First-principles data

LaCu2In, (110) film, about 7 Å thick by PBEsol → computed VBM–CBM gap 0.00 eV
rhombohedral BN, ultrathin sheet, 1-layer-thick film by r2SCAN+rVV10 → computed VBM–CBM gap 5.18 eV; vs measured: BN (R3m): optical gap 6.15 eV (film, 1 layer, 4 K, deep-UV reflectance contrast)